At the r2SCAN+rVV10 level, BiGeTe3 (space group P-31m) (at 600 K) shows a κ_L along a of 1.2 W/(m K), a lattice contribution to the b-axis thermal conductivity of 1.2 W/(m K) and a κ_lat (c axis) of 0.45 W/(m K).
According to HSE06, IrMnBaO₆ (space group P312) has a high-frequency dielectric constant of 5.74, an index of refraction of 2.40, a birefringence δ of 0.694, a below-gap reflectance of 0.169 and an electronic polarizability of 19.0 Å³ per formula unit.
At the r2SCAN level, Ir₃LaB₂ (space group P6/mmm) shows a superconducting gap parameter Δ of 0.64 meV, a superconducting gap spread of 100 %, a London magnetic penetration depth of 68 nm, a coherence length of 92 nm, a Sommerfeld constant γ including the electron-phonon factor (1 + λ) of 8.0 mJ/(K² mol of formula units) and a total density of states at E_F (spin up + spin down) of 0.30 per eV per atom.
At the r2SCAN+rVV10 level, GeSi₂As₃ (space group C2/m) (T = 300 K) shows an a-axis κ_ph within one 100 nm crystallite of 2.5 W/(m K), a b-axis κ_ph within one 100 nm crystallite of 19 W/(m K) and a lattice thermal conductivity κ_L of an individual 100 nm crystallite along the c axis of 3.7 W/(m K).
At the r2SCAN+rVV10 level, RbGeBr₃ (space group Pna2₁) shows an rms displacement of Rb along the a axis at 298 K of 0.206 Å, an rms displacement u_rms of Rb along [010] at T = 298 K of 0.228 Å, a square root of the c-axis mean-square displacement (MSD) of Rb at 298 K of 0.200 Å, an rms displacement of Ge along the a axis at 298 K of 0.155 Å, an rms displacement u_rms of Ge along [010] at T = 298 K of 0.160 Å and a square root of the c-axis mean-square displacement (MSD) of Ge at 298 K of 0.159 Å.
According to r2SCAN+rVV10, CdI2-type GeI₂ (space group P-3m1) has a convex hull distance ΔE_hull of 0.0 meV per atom, a cohesive energy of 2.63 eV per atom, a D_calc of 5.09 g/cm³ and a formation energy per atom including spin-orbit coupling of -0.295 eV per atom. Measurements on GeI2 (P-3m1) find a cohesive energy of 2.31 eV per atom (heats of formation) and a formation enthalpy of -77.83 kJ/mol (powder, 298 K, solution calorimetry).
According to r2SCAN+U+rVV10, NiSO₄ (space group P2₁/m) has a mean force-constant self-term for Ni of 191 N/m, a mean force-constant self-term for S of 1188 N/m and a mean force-constant self-term for O of 364 N/m.
At the r2SCAN level, Ba₃NaSbO₆ (space group R-3c) shows a square root of the c-axis mean-square displacement (MSD) of Na at 298 K of 0.085 Å, an rms vibrational amplitude of sodium in a direction perpendicular to c at 298 K of 0.113 Å, a square root of the c-axis mean-square displacement (MSD) of Ba at 298 K of 0.083 Å, an rms vibrational amplitude of barium in a direction perpendicular to c at 298 K of 0.082 Å, a square root of the c-axis mean-square displacement (MSD) of Sb at 298 K of 0.062 Å and an rms vibrational amplitude of antimony in a direction perpendicular to c at 298 K of 0.062 Å.
At the r2SCAN+rVV10 level, CrTeSe₄ (space group P2/m) shows a maximum phonon frequency of 278 cm-1, an arithmetic mean of the phonon frequencies of 149 cm-1, a Debye temperature from the mean phonon frequency of 285 K, a widest phononic band gap of 0 cm-1, a zero-point energy (ZPE) of 27.7 meV per atom and a specific heat at constant volume at 298 K of 0.288 J g⁻¹ K⁻¹.
According to r2SCAN, ScNa₄SbO₆ (space group C2) (T = 600 K) has a 3rd-order/2nd-order force ratio in percent for thermal displacements with classical statistics of 23, a percentage of the inverse lifetime of heat-carrying phonons due to four-phonon collisions of 22 and a percentage of κ_lat carried by phonon coherences of 21.
At the r2SCAN+rVV10 level, MgB (space group R-3m) shows a first moment of the normalized magnesium partial phonon density of states of 251 cm-1 and a first moment of the normalized boron partial phonon density of states of 594 cm-1.
According to r2SCAN+U, MnSrO₂I (space group Cmcm) (T = 300 K) has a phonon frequency below which 50% of the heat is carried for a grain size of 100 nm of 141 cm-1 and a phonon frequency below which 90% of the heat is carried for a grain size of 100 nm of 357 cm-1.
At the r2SCAN level, Al₂GeO₄F₂ (space group Pnma) (remark: without LO-TO splitting) shows a maximum zone-center phonon frequency (no LO-TO splitting) of 885 cm-1.
According to r2SCAN+rVV10, DyTlS₂ (space group R-3m) (T = 300 K) has a 3rd-order/2nd-order force ratio in percent for thermal displacements with classical statistics of 20, a percentage of the inverse lifetime of heat-carrying phonons due to four-phonon collisions of 20 and a percentage of κ_lat carried by phonon coherences of 4.
At the r2SCAN level, stibiocolumbite (NbSbO₄) shows a specific heat at constant volume at 298 K of 0.417 J g⁻¹ K⁻¹.
According to r2SCAN+rVV10, Sc2SnTe4 (space group C2/m) has a phonon free energy at 50 K of 20 meV per atom, a phonon free energy at 100 K of 13 meV per atom, a phonon free energy at 200 K of -15 meV per atom, a phonon free energy at 298 K of -54 meV per atom, a phonon free energy at 600 K of -219 meV per atom and a phonon free energy at 1000 K of -498 meV per atom.